Computed values

crystal & space group & system & functional & volume [Å³/atom] & lab value \\
\hline
BaSr3Sn4O12 & Pm, no. 6 & - & r2SCAN meta-GGA & 13.5 & - \\
BaSrCaWO6 & Cm, no. 8 & - & r2SCAN meta-GGA & 14.4 & - \\
Ba2InSbSe5 & Cmc2_1, no. 36 & - & r2SCANh & 30.5 & volume = 29.56 Å³/atom (153 K, diffraction) \\
Zn12ThSi5O24 & P1, no. 1 & - & r2SCANh & 12.8 & - \\
Ag2SiS3 & Cmc21 & - & r2SCAN+rVV10 & 20.9 & - \\
Al8Hf24N15 & P3m1, no. 156 & spin-unpolarized & r2SCAN meta-GGA & 14.6 & - \\
SrCaAl2Si2N6 & P1, no. 1 & - & r2SCAN meta-GGA & 12.0 & - \\
Ca3Zn2P4 & C2/m & - & r2SCAN meta-GGA & 20.3 & - \\
La5Pb3C & P63/mcm & - & r2SCAN meta-GGA & 31.2 & - \\
Ba2InNbO6 & Fm-3m & - & r2SCAN+rVV10 & 14.2 & - \\
CoNi6Al & P4/mmm & - & r2SCAN meta-GGA & 10.8 & - \\
AgPtO2 & P2/m, no. 10 & - & r2SCAN meta-GGA & 13.5 & - \\
WMn16Rh15Si16 & Cm, no. 8 & - & r2SCAN meta-GGA & 13.9 & - \\
Ta5AuS & F-43m & - & r2SCAN meta-GGA & 17.6 & - \\
NdMn2 & Ama2, no. 40 & - & r2SCAN meta-GGA & 21.4 & - \\
ilmenite-type lithium metatantalate & - & - & r2SCAN+U & 11.2 & LiTaO3 (R3c): volume = 10.56 Å³/atom (diffraction) \\
Mn2Pd3 & Cmmm, no. 65 & - & r2SCAN meta-GGA & 14.8 & - \\
Pb7GaZr8O24 & P1 & - & B3LYP & 14.9 & - \\
BaNb2O6 (barium metaniobate) & Pmc2_1, no. 26 & - & r2SCANh & 13.9 & BaNb2O6 (P21/c): volume = 13.86 Å³/atom (diffraction) \\
ScHf5N6 & C2/m, no. 12 & - & r2SCAN meta-GGA & 11.5 & - \\
ErGaF6 & Fm-3m, no. 225 & - & r2SCAN+rVV10 & 16.2 & - \\
W3Al4Ge2 & C2 & - & r2SCAN meta-GGA & 15.0 & - \\
Ba2TaN3 & C2/c, no. 15 & - & HSE06+D3 & 19.3 & - \\
MnFe6Ge & Fm-3m & - & r2SCAN meta-GGA & 12.0 & - \\